Computed values

When a sheet of WS2 (space group P63/mmc) (2 layers) is calculated with rev-vdW-DF2, the E<sub>vac</sub> − E<sub>CBM</sub> is 4.15 eV. In the lab, WS2 (R3m) shows an electron affinity of 3.62 eV (film, 1 layer, inverse photoemission with UPS).